Computed values

| Crystal | Symmetry | System | Functional | Remark | Computed band-gap energy [eV] | measured |
|---|---|---|---|---|---|---|
| trigonal Mg2TiO4 | P-3m1 | - | AM05 | - | 4.45 | - |
| Cd5SnS4Te2 | P3m1 | on the lattice of Cd5ZnS4Te2 | LDA | doubtful: the gap is so narrow that the bands may be crossed or inverted | 0.07 | - |
| orthorhombic SiC | I212121 | under an applied pressure of 5 GPa | HSEsol | - | 0.00 | SiC (phase not stated) at ambient pressure: band gap = 3.0 eV (indirect, at low temperature) |
| tetragonal CdCN2 | I-42d | (100) in-plane biaxial strain of +1.5%, no out-of-plane cell relaxation | HSE06 | - | 3.71 | - |
| diamond cubic Sn | - | ε_biax = +1.5% in the (001) plane | HSE06 | doubtful | 0.25 | unstrained Sn (Fd-3m): band gap = 0 eV (at an unstated temperature) |
| monoclinic Ta5Ni | C2/m | - | HSE12s | - | 0.00 | - |
| LuScIn4S8 | C2/m | -3% biaxial strain in the (010) plane, other dimensions held | HSE06 | - | 0.00 | - |
| ilmenite-type NaNbO3 | - | - | PBE0-1/3 | - | 7.23 | NaNbO3 (Pbcm): band gap = 3.4 eV (photoconductivity) |
| ScInAlN3 | P3m1 | +2% biaxial strain in the (0001) plane, other dimensions held | QSGW | - | 3.42 | - |
| trigonal CaMgVI6 | P312 | - | r2SCANh | - | 3.58 | - |
| monoclinic MgCd2BeS4 | Pm | - | DD-RSH-CAM | - | 3.64 | - |
| tetragonal BaSrCa2Sb2O | I4mm | ε_biax = -3.6% in the (001) plane | r2SCAN | - | 0.85 | - |